First-principles data

Calculations on ordered Ga0.25Al0.75Sb0.25As0.75 (P3m1, trigonal) (+2.4% isotropic strain within the (0001) plane) with GFN1-xTB (tight binding) yield a volume of 24.0 Å³ per atom. With r²SCAN+D3(BJ), we obtain for C8H8N4O2 (P21/c) (at 1 GPa) a volume of 8.2 Å³ per atom. Experiment gives C8H8N4O2 (P21/c) at ambient pressure a volume of 8.95 Å³/atom (100 K, diffraction). Calculations on AgSbS16F6 (C2/c) (at 1.5 GPa) with PET-OMAD-S+D3(BJ) (machine-learned potential) yield a volume of 18.4 Å³ per atom. When AgSbS16F6 (C2/c) at ambient pressure is measured, the volume is 21.92 Å³/atom (diffraction). With PET-MAD-S 1.6 (machine-learned potential), we obtain for Be2Cd2SSe4Zn (Cc, monoclinic) (ordered, space group P1, 58% unlike pairs) a volume of 21.8 Å³ per atom. With PBEsol, we obtain for CdPd7 (Fm-3m, cubic) a volume of 15.0 Å³ per atom. Calculations on GeLi2Se3 (Cm, monoclinic) with r2SCAN yield a volume of 24.0 Å³ per atom. With r2SCAN, we obtain for CoTa7 (Im-3m, cubic) a volume of 17.0 Å³ per atom. Calculations on MoSe2 (P-6m2, hexagonal) with HSE06+D3 yield a volume of 20.7 Å³ per atom. Calculations on CoFe3 (Immm, orthorhombic) (+1.5% isotropic strain within the (010) plane) with MEAM (force field) yield a volume of 11.9 Å³ per atom. Calculations on Ca3CdO (Pm-3m, cubic) with PET-OMat-S (machine-learned potential) yield a volume of 23.7 Å³ per atom. With vdW-DF-cx, we obtain for As3Cd2KMg2 (R-3m, rhombohedral) a volume of 25.4 Å³ per atom. With r2SCAN, we obtain for KBiSTe (R3m) (R3m order with 50% unlike pairs) a volume of 32.0 Å³ per atom. With PBEsol, we obtain for Al2GaIn3N5P (Cm, monoclinic) a volume of 14.4 Å³ per atom. Calculations on marcasite N2Rh (uniaxially strained by -0.8% along [010]) with r2SCAN yield a volume of 9.1 Å³ per atom. Calculations on Pd6ScTa (Amm2, orthorhombic) with r2SCAN yield a volume of 15.5 Å³ per atom. Calculations on NbV6W (P4/mmm, tetragonal) with SevenNet-l3i5 (machine-learned potential) yield a volume of 14.2 Å³ per atom. With LDA, we obtain for fcc Au (uniaxially strained by -1.2% along [110]) a volume of 16.8 Å³ per atom. Experimentally, unstrained Au (Fm-3m) has a volume of 16.96 Å³/atom (diffraction). Calculations on Al6CoCu2Ir (P-3m1, trigonal) (ordered, space group P-3m1, 0% unlike pairs) with PBEsol yield a volume of 14.5 Å³ per atom. Calculations on InGaAl2P2SbAs (Cm) (-1% biaxial strain in the (010) plane) with r2SCAN yield a volume of 24.0 Å³ per atom. With r2SCAN, we obtain for FeLa2Te (R-3m, rhombohedral) a volume of 31.6 Å³ per atom. Calculations on Ag10AuPt (Cm, monoclinic) (uniaxially strained by +0.8% along [010]) with PBEsol yield a volume of 16.5 Å³ per atom. Calculations on ordered ScRh2Ga0.5Al0.5 (P4/mmm, tetragonal) with HSE06 yield a volume of 14.7 Å³ per atom. Calculations on Ag2C2CdO6 (P-3, trigonal) with r²SCAN+rVV10 yield a volume of 12.7 Å³ per atom. Calculations on Y2TaNb3Ge4 (C222) with PBEsol yield a volume of 19.0 Å³ per atom. With r2SCAN, we obtain for CuTe2Zr6 (P-62m, hexagonal) a volume of 21.5 Å³ per atom. With HSE06, we obtain for CoHfSi (R-3m, rhombohedral) a volume of 16.0 Å³ per atom. Calculations on Fe6PdPt (Fm-3m, cubic) (uniaxially strained by +1% along [001]) with MACE-MPA-0 (machine-learned potential) yield a volume of 13.0 Å³ per atom. Calculations on AuCl3 (P21/c) (at 4 GPa) with vdW-DF2 yield a volume of 23.8 Å³ per atom. Experiment gives AuCl3 (P21/c) at ambient pressure a volume of 26.81 Å³/atom (diffraction). Calculations on Co3MnPt2 (C2/m, monoclinic) with MACE-MPA-0 (machine-learned potential) yield a volume of 13.0 Å³ per atom. Calculations on TaTi3 (I4/mmm) with r2SCAN yield a volume of 17.6 Å³ per atom. Calculations on CrNa2O4 (R-3, rhombohedral) (-1% isotropic strain within the (0001) plane) with r2SCAN yield a volume of 14.7 Å³ per atom. Experimentally, unstrained CrNa2O4 (Cmcm) has a volume of 13.84 Å³/atom (diffraction). Calculations on AlCuPtRu (F-43m, cubic) with PBEsol yield a volume of 13.7 Å³ per atom.